Calculated properties

* zinc blende beryllium sulphide (F-43m, #216): HSEsol calculated band gap 3.95 eV [measured: band gap 5.5 eV]
* bcc sulphur hexafluoride (Im-3m, #229), at 4 GPa: HISS calculated band gap 10.93 eV
* cubic TiPd2In (Fm-3m, #225): DFT-HSE06 calculated band gap 0.00 eV
* tetragonal Ti2VBi (P4/mmm, #123): HSEsol+SOC calculated band gap 0.00 eV
* tetragonal strontium selenate (I4_1/a, #88), (001) in-plane biaxial strain of -0.75%: HLE17 calculated band gap 4.41 eV
* triclinic NiO2F2 (P-1, #2), ε_[010] = -1.2%, uniaxial: HISS calculated band gap 2.64 eV
* cubic Rb2LiIrO6 (Fm-3m, #225): DFT (LDA) calculated band gap 0.15 eV
* monoclinic PtSBr2 (P2_1/m, #11): r²SCAN+rVV10 calculated band gap 1.47 eV
* monoclinic Cd6TeSe5 (Cm, #8): r²SCAN0 calculated band gap 2.12 eV
* tetragonal MgLaY (I4mm, #107): rVV10 calculated band gap 0.00 eV
* Y2MnFe3Al4C2 (Fmmm): DFT-HSE06 calculated band gap 0.00 eV
* monoclinic MgCdS2 (C2/m, #12): DFT-r2SCAN calculated band gap 1.75 eV
* 2H-molybdenum ditelluride (P6_3/mmc, #194): vdW-DF-cx calculated band gap 0.76 eV [measured: band gap 0.88 eV (2H, 300 K, infrared measurement at ambient conditions)]
* tetragonal HfNi2Si2 (I4/mmm, #139), lattice parameters set to TiNi2Si2 values: N12 calculated band gap 0.00 eV
* monoclinic germanium ditelluride (P2_1/c, #14): HSE06+D3(BJ) calculated band gap 0.59 eV [measured: GeTe2 (phase not stated): optical gap 0.82 eV (film, annealed at 100 °C, partly crystallised, Tauc plot)]
* trigonal Mg2PbS3 (P-3m1, #164), (0001) in-plane biaxial strain of +2%: M05 calculated band gap 2.74 eV
* 2H-tungsten diselenide: DFT-HSE06 calculated band gap 1.52 eV [measured: band gap 1.2 eV (layer-type)]
* trigonal CaLa (P-3m1, #164): DFT-HSE06 calculated band gap 0.00 eV
* trigonal HfPtSe3Te (P3m1, #156), (0001) in-plane biaxial strain of -0.75%: LDA+SOC calculated band gap 0.00 eV
* Ga2Al2Te5Se (Cm): rVV10 calculated band gap 0.58 eV
* 6H-silicon carbide, +1% (10-10) biaxial strain, out-of-plane dimension fixed: DFT-HSE06 calculated band gap 2.83 eV [measured: unstrained SiC (6H, P63mc): band gap 3.03 eV (0 K, indirect)]
* monoclinic yttrium(III) oxide (C2/m, #12), ε_[100] = +2.25%, uniaxial: DD-RSH-CAM calculated band gap 7.06 eV [measured: unstrained Y2O3 (Ia-3): band gap 5.6 eV (approximate value)]
* cubic TiPtSi (F-43m, #216), (001) in-plane biaxial strain of +1%: DFT-HSE06 calculated band gap 1.53 eV
* monoclinic In2PAs (C2/m, #12): DFT-PBEsol calculated band gap 0.00 eV